First-principles data

At the r2SCAN+rVV10 level, KScSe<sub>2</sub> (R-3m, no. 166) shows a formation energy of -1.90 eV/atom.
According to r2SCAN, a neutral N vacancy (site 5 of 8) in Y3Sc5N8 (Cm) (32-atom cell) has a mean outward shift of the defect site's first shell of neighbours of 0.068 Å and a largest shift of a host atom of 0.115 Å.
According to PET-OMat-S+D3(BJ) (machine-learned potential), the point defect W<sub>Cu</sub> in stannite-type Cu<sub>2</sub>ZnSnSe<sub>4</sub> (substituted fraction x = 1/8) has a substitution energy of 3.07 eV.
When CuC2N3 (Cmcm) is measured, a = 3.563, b = 6.111, c = 15.259 Å (293 K, powder X-ray diffraction, on the paper's own axes). At the r2SCAN+D3(BJ) level, CuC<sub>2</sub>N<sub>3</sub> (Cmcm, no. 63) shows a lattice constant b of 5.817 Å and a lattice constant c of 15.62 Å.
At the PBEsol level, a (100)-oriented CaAl<sub>2</sub>Te<sub>4</sub> surface (P4/nbm, no. 125) (d<sub>slab</sub> = 12.0 Å) shows an electron affinity of 3.92 eV.
According to r2SCAN+D3(BJ), a sheet of In3Ga3STe5 (Cm) (1 layer) has a cleavage energy of 0.25 J/m2.
At the HSE06 level, the point defect Ni<sub>Cu</sub> in CuSnSb (F-43m, no. 216) (substituted fraction x = 1/8) shows a calculated gap between filled and empty levels of 0.000 eV.
According to PBEsol, an atomically thin sheet of ordered Sb<sub>2</sub>S<sub>0.5</sub>Se<sub>0.5</sub>Te<sub>2</sub> (remark: doubtful) has an electron affinity of 4.09 eV.
According to r2SCAN+rVV10, Pd3Cu7 (P-1) has a density of states within about 0.4 eV of the Fermi level of 0.339 states/eV per atom.
According to r2SCAN+D3(BJ), the (11-20) surface of KLiRhF6 (P312) (10.5 Å film) has a magnetic moment of 0.11 μB/atom.
According to HSE06, Ga<sub>12</sub>Al<sub>6</sub>O<sub>2</sub>N<sub>13</sub>As<sub>3</sub> (P3, no. 143) (dopants far apart) (remark: doubtful: it includes the strain energy of another functional's geometry) has an interaction energy of the pair (negative for attraction) of -2.675 eV.
According to MVS, CoPt<sub>2</sub>Ni (P4/mmm, no. 123) has a magnetic moment of 0.96 μB/atom.
According to PBEsol, the point defect K<sub>Ra</sub> in RaAl<sub>2</sub>Te<sub>4</sub> (I422, no. 97) (substituted fraction x = 1/4) has a substitution energy of 2.41 eV.
At the HSE06 level, a (111)-oriented Y<sub>2</sub>Ni<sub>6</sub>B surface (Fm-3m, no. 225) (d<sub>slab</sub> = 8.9 Å) (remark: doubtful: it includes the strain energy of another functional's geometry) shows a surface energy of 1.36 J/m2.
According to r2SCAN, Pb<sub>2</sub>Ti<sub>4</sub>O<sub>9</sub>ClF (Cm, no. 8) has a density of 5.754 g/cm³, a mean distance to the nearest neighbour of 2.013 Å, a lattice constant a of 15.68 Å, a lattice constant b of 3.786 Å, a lattice constant c of 10.70 Å and a β of the conventional cell of 133.0 °.
At the LDA level, V<sub>4</sub>AuCuC<sub>2</sub> (P-6m2, no. 187) shows a density of states within about 0.4 eV of the Fermi level of 0.693 states/eV per atom.
At the HSE06 level, Pb<sub>4</sub>Se<sub>3</sub> (C2/m, no. 12) shows a volume of 29.9 Å³/atom.
According to HSE06, Ba<sub>2</sub>YTaO<sub>6</sub> (I4/m, no. 87) has a lattice constant a of 5.952 Å, a lattice constant c of 8.466 Å, a density of 7.091 g/cm³, a mean distance to the nearest neighbour of 2.185 Å and a shortest distance between two atoms of 1.993 Å.
At the r2SCAN level, YInS2 (R3m) shows a calculated band gap of 1.26 eV.
According to PBEsol, a (10-10)-oriented YScIr surface (P-62m, no. 189) (d<sub>slab</sub> = 18.3 Å) has a density of states within about 0.2 eV of the Fermi level of 1.117 states/eV per atom.
According to HSE12s, CaLaAgTe<sub>3</sub> (P2<sub>1</sub>/m, no. 11) has a calculated smallest direct gap of 1.316 eV.
At the PBEsol level, Ta5Nb3C2N2 (P3m1) shows a density of states within about 0.4 eV of the Fermi level of 0.371 states/eV per atom.
According to HSE06, the (010) surface of Sr3As2 (Immm) (6.0 Å film) has a surface energy of 0.40 J/m2.
According to PBEsol, Si substituting for Al in Sm3AlC (Pm-3m) (1 in 8) has a density of states within about 0.4 eV of the Fermi level of 4.255 states/eV per atom, a spin polarisation near the Fermi level of 77.11 %, a net spin moment of the cell of 133.9 μB and a largest spin moment on one atom of 5.292 μB.